## hexagonal AlB5N6 [P-62m, hexagonal], +3% uniaxial strain along [1-100]
r²SCAN+D3(BJ) results
mean atomic volume: 9.6 Å3/atom

## rhombohedral Cd3BeS3Se [R3m, rhombohedral]
DFT-r2SCAN results
mean atomic volume: 23.0 Å3/atom

## tetragonal copper(II) oxide (CuO) [P42/mmc, tetragonal], +1% uniaxial strain along [110]
DFT-PBE results
mean atomic volume: 11.2 Å3/atom
expt.: unstrained CuO (C2/c): volume = 10.13 Å³/atom (diffraction)

## tetragonal RuCuAl4 [P4/mmm, tetragonal]
PET-OMAD-S (machine-learned potential) results
mean atomic volume: 16.3 Å3/atom

## KLaTi2O6 [Amm2], +2% biaxial strain in the (001) plane
DFT-PBEsol results
mean atomic volume: 12.1 Å3/atom

## Na4MgCd [I422]
DFT-PBEsol results
mean atomic volume: 30.8 Å3/atom

## GeSi3 [Fmm2], -2% biaxial strain in the (100) plane
GFN1-xTB (tight binding) results
mean atomic volume: 23.1 Å3/atom

## cubic strontium stannate [Pm-3m, cubic]
DFT-r2SCAN results
mean atomic volume: 13.5 Å3/atom
expt.: SrSnO3 (Pnma): volume = 13.13 Å³/atom (diffraction)